KCu4(PO4)3 (P-1): theory against experiment

### Volume
| source | value | notes |
|---|---|---|
| DFT (r2SCAN) | 11.87 Å³/atom | calculated |
| r2SCAN+U | 11.86 Å³/atom | calculated |
| experiment | 11.85 Å³/atom | diffraction |